{"compound": "Ti2TaMo3", "space_group": "Cmmm", "method": "LDA", "formation energy per atom [eV atom⁻¹]": -0.11}
{"compound": "LaYSiSe", "space_group": "R3m", "system": "on the lattice of LaYGeSe", "method": "HSE06", "theoretical bandgap energy [eV]": 0.00}
{"compound": "kagome iron germanide", "system": "(10-10) in-plane biaxial strain of -3%", "expt.": "unstrained FeGe (P213): volume 12.89 Å³/atom (diffraction)", "method": "HISS", "remark": "doubtful", "atomic volume [Å³/atom]": 15.0}
{"compound": "triclinic TlCdInI5Br", "space_group": "P1", "method": "HSE06", "formation energy per atom [eV atom⁻¹]": -0.79}
{"compound": "rhombohedral Ga2B2As3Sb", "space_group": "R3m", "system": "with the lattice vectors of Ga2B2P3Sb", "method": "HSE06", "theoretical minimum direct band gap [eV]": 0.912}
{"compound": "monoclinic HfPt2S6", "space_group": "C2/m", "method": "SCAN+rVV10", "formation energy per atom [eV atom⁻¹]": -0.95}
{"compound": "rhombohedral ordered CdAl0.5In1.5O4", "space_group": "R-3m", "method": "r2SCAN", "static εr": 10.5}
{"compound": "HfZr2SiC4", "space_group": "P3m1", "system": "-1.5% biaxial strain in the (11-20) plane", "method": "r2SCAN", "strain energy Es [meV/atom]": 5.325, "average of the two in-plane principal stresses (tension taken as positive) [GPa]": -3.722}
{"compound": "tetragonal LaNi2Si2", "space_group": "I4/mmm", "method": "PET-OMAD-S (machine-learned potential)", "stiffness matrix element C44 [GPa]": 82.02, "isotropic Poisson ratio (VRH)": 0.289, "polycrystalline longitudinal sound velocity [km s⁻¹]": 5.461, "transverse acoustic velocity vT in polycrystalline form [km s⁻¹]": 2.976, "elastic Debye temperature θD [K]": 393.5}
{"compound": "orthorhombic indium arsenide", "space_group": "Cmc2_1", "method": "PBEsol", "maximum phonon frequency at Γ (simulation cell) [cm^-1]": 212.3}
{"compound": "rhombohedral RbYS2", "space_group": "R-3m", "method": "PET-OMAD-S (machine-learned potential)", "min. optical phonon freq. at Γ (imag. as negative) [cm^-1]": 75.61, "average lattice thermal conductivity at 300 K [W/m-K]": 4.130, "300 K lattice thermal conductivity (LTC) transverse to the c axis [W/m-K]": 4.714, "c-axis κ_lat at 300 K [W/m-K]": 2.963, "orientation-averaged phonon thermal conductivity at 300 K for isotopically pure material [W/m-K]": 4.167}
{"compound": "monoclinic K2PbSSe", "space_group": "P2_1/m", "method": "r2SCAN", "ε∞ (isotropic average)": 4.452, "long-wavelength refractive index n∞ averaged over polarisation directions": 2.110}